DFT results

[DFT (LDA)] tetragonal AsIn₂Sb (space group P4̄m2): volume = 30.7 Å³ per atom
[MACE-MPA-0+D3(BJ) (machine-learned potential)] wurtzite lithium chloride: volume = 20.2 Å³ per atom [expt.: LiCl (Fm-3m): volume 17.00 Å³/atom (diffraction)]